DFT results

1. Zn3SeTe2 [P3m1], -2% biaxial strain in the (0001) plane: PBEsol computed band gap 0.57 eV
2. GeBi2Te4, 2D form, +1% biaxial strain in its plane: PBEsol computed band gap 0.30 eV
3. nickel tin antimonide (Ni3Sn2Sb2) [C2/m], +2% biaxial strain in the (001) plane: PBEsol computed band gap 0.00 eV
4. hafnium zirconium nitride (HfZrN2) [Pmmn]: SCAN computed band gap 0.00 eV
5. Ti6Co3Al7 [Pmm2], at 15 GPa: PBE computed band gap 0.00 eV
6. Si2N2O [Cmc21], -1% uniaxial strain along [100]: PBE0@PBE computed band gap 7.44 eV
7. CdZnO2 [Pmn21]: r2SCAN computed band gap 0.48 eV
8. GeSc2Te4 [I-4m2]: PBEsol (remark: doubtful: the gap is so narrow that the bands may be crossed or inverted) computed band gap 0.09 eV
9. iron lead tantalum oxide (FePb2TaO6) [Pmma]: PBEsol (remark: not the ground state) computed band gap 0.00 eV
10. In3GaTe2S2 [P3m1], +1.5% biaxial strain in the (0001) plane: r2SCAN computed band gap 0.67 eV
11. K4ZnAsP [R3m]: revPBE computed band gap 1.04 eV
12. lanthanum lutetium aluminum oxide (LaLuAl2O6) [P4/nbm]: PBE+D3(BJ) computed band gap 3.55 eV
13. HfSSe, 2D form, +0.75% biaxial strain in its plane: rSCAN computed band gap 1.32 eV
14. ferroelectric sodium nitrite, -1.2% biaxial strain in the (100) plane: GW (G₀W₀@PBE) computed band gap 6.55 eV; vs observed: unstrained NaNO2 (Imm2): optical gap = 3.14 eV (293.15 K, optical absorption edge)
15. Pb3CdS4 [R-3m]: LAK computed band gap 1.24 eV
16. HgZnPI [Pmm2], -2% biaxial strain in the (001) plane: HSE06@PBE computed band gap 2.01 eV
17. indium lead phosphide (In2PbP2) [Cmcm]: PBE computed band gap 0.00 eV
18. Ga3As2Sb [Imm2], on the lattice of In3As2Sb: BLYP computed band gap 0.00 eV
19. silver copper oxide (AgCuO) [Cmme], at 10 GPa: r2SCAN computed band gap 0.00 eV
20. SiGe [Cm]: GW (G₀W₀@PBE) (remark: doubtful: the step to a band edge, which was taken from another method's bands, may not hold here) computed band gap 0.76 eV; vs observed: Si0.5Ge0.5 (alloy, amorphous): optical gap = 1.45 eV (film, hydrogenated a-Si,Ge:H, about 50 at.% Ge, glow discharge, Tauc plot)
21. ZrSiC2 [Cm], at 6 GPa: HSE06@PBE computed band gap 0.79 eV
22. Mg4GeSiO8 [P3m1]: LDA computed band gap 3.95 eV
23. AuGaSeTe [P-6m2]: PBE+D3(BJ) computed band gap 0.00 eV
24. WMoS2Se2 [P-6m2], -1.2% biaxial strain in the (0001) plane: rev-vdW-DF2 computed band gap 0.95 eV; vs observed: WMoS2Se2 (alloy, P63/mmc): optical gap = 1.74 eV (nanostructure, UV-Vis absorbance)
25. WSnS3Se [Pm]: PBE+D3(BJ) computed band gap 0.00 eV
26. Cd3Se2Te [Imm2]: HSE06@PBE computed band gap 1.11 eV
27. cadmium zinc sulfide (CdZnS2) [P3m1]: WC computed band gap 1.29 eV
28. Ba8Sb4OH2 [I4/mmm], +2.4% biaxial strain in the (001) plane, other dimensions held: RPBE computed band gap 1.05 eV
29. HfO2 (hafnia) [P4_2/nmc], +1% biaxial strain in the (001) plane: rSCAN computed band gap 5.08 eV; vs observed: unstrained HfO2 (amorphous): band gap = 5.7 eV (electron energy loss spectroscopy)
30. tetragonal zirconium dioxide: GW (G₀W₀@PBE) computed band gap 5.53 eV; vs observed: band gap = 5.8 eV (tetragonal)
31. Zr2SSe3 [P3m1], on the lattice of Sn2SSe3: B3LYP computed band gap 1.48 eV
32. cubic silver(I) oxide [Pn-3m], at 2 GPa: RPBE (remark: doubtful: the gap is so narrow that the bands may be crossed or inverted) computed band gap 0.06 eV; vs observed: Ag2O (Pn-3m) at ambient pressure: band gap = 1.2 eV